DFT results

Ca3La6BC2Ga3 (#12) | MS1 (remark: doubtful: it includes the strain energy of another functional's geometry) | ΔEf: -0.1 eV/atom
Mo4AuGeC2 (#187) | MS0 | density of states N(E) averaged over approximately EF ± 0.2 eV: 0.541 states/eV per atom
Nb15Mn (#65) | MACE-MPA-0 (machine-learned potential) | polycrystalline shear modulus in the Voigt-Reuss-Hill approximation: 22.64 GPa | VRH-averaged elastic modulus E: 64.95 GPa | νH: 0.435 | longitudinal sound speed in the polycrystalline material: 4.816 km s⁻¹ | polycrystalline shear wave velocity: 1.638 km s⁻¹ | θD^el: 212.4 K
Mg3BN3 (#123), +1% biaxial strain in the (001) plane | MACE-MPA-0 (machine-learned potential) | atomic volume: 11 Å3/atom [observed: unstrained Mg3BN3 (P63/mmc): volume 12.46 Å³/atom (diffraction)]